{"formula": "Ca2Pb4Te3Se3", "sg": "Pmmm", "case": "1 + 1 superlattice", "xc": "DFT-r2SCAN", "average electron effective mass [m0]": 0.22}
{"formula": "MoVC2", "sg": "P3m1", "case": "2 + 2 superlattice", "xc": "DFT (LDA)", "theoretical band gap [eV]": 0.00}
{"formula": "ordered Ba0.5Sr0.5NiS3", "sg": "P-3m1", "case": "2 + 2 superlattice", "xc": "DFT-HSE06", "atomic volume [Å³/atom]": 21.1}
{"formula": "HfZr6In", "sg": "P-6m2", "xc": "PET-OMat-S (machine-learned potential)", "atomic volume [Å³/atom]": 23.0}
{"formula": "BaSrMg2P2H2", "sg": "P3m1", "case": "2 + 2 superlattice", "xc": "DFT-PBEsol", "formation energy per atom [eV per atom]": -0.82}
{"formula": "TaMoRhCu5", "sg": "Cm", "case": "2 + 2 superlattice", "xc": "DFT (LDA)", "remark": "doubtful: it includes the strain energy of another functional's geometry", "formation energy per atom [eV per atom]": 0.14}
{"formula": "ordered Zr0.5Ti0.5Te0.25S0.25Se1.5", "sg": "Pm", "case": "1 + 1 superlattice", "xc": "r2SCAN+D3(BJ)", "theoretical band gap [eV]": 0.00}
{"formula": "Cd2Au2ScY", "sg": "P4/mmm", "case": "1 + 1 superlattice", "xc": "PET-OMat-S (machine-learned potential)", "atomic volume [Å³/atom]": 21.5}
{"formula": "ordered Zr0.5Ti0.5Te", "sg": "P-6m2", "case": "2 + 2 superlattice", "xc": "PBEsol+DMFT", "largest long-lived d-shell local moment in the paramagnetic state [Bohr magnetons]": 0.149, "largest instantaneous d-shell magnetic moment [Bohr magnetons]": 1.712, "mass enhancement m*/m": 1.196}
{"formula": "BiIn2CuPd", "sg": "P3m1", "xc": "AM05", "density of states within about 0.4 eV of the Fermi energy [states/eV per atom]": 0.397}
{"formula": "GaGd3O", "sg": "Pm-3m", "xc": "MACE-MPA-0 (machine-learned potential)", "G_VRH [GPa]": 41.89, "aggregate Young's modulus Y (VRH) [GPa]": 108.5, "c11 [GPa]": 154.5, "c12 [GPa]": 55.23, "c44 [GPa]": 37.39, "ν_VRH": 0.295}
{"formula": "LaCaTeSe", "sg": "P4/mmm", "case": "1 + 1 superlattice", "xc": "DFT-HSE06", "formation energy per atom [eV per atom]": -1.92}
{"formula": "ordered Zr0.5Ti0.5Al3", "sg": "I4mm", "case": "1 + 1 superlattice", "xc": "WC", "theoretical band gap [eV]": 0.00}
{"formula": "orthorhombic SiS2", "experimental value": "volume 24.65 Å³/atom (diffraction)", "xc": "PET-OMAD-S+D3(BJ) (machine-learned potential)", "remark": "doubtful: it relaxed to a cell whose proportions differ from the given one's by over 8%", "atomic volume [Å³/atom]": 22.2}
{"formula": "TlSb2", "sg": "P6/mmm", "xc": "DFT-r2SCAN", "formation energy per atom [eV per atom]": 0.11}
{"formula": "Pt6CoFe", "sg": "Fm-3m", "case": "1 + 1 superlattice", "xc": "PET-OMat-S (machine-learned potential)", "atomic volume [Å³/atom]": 14.7}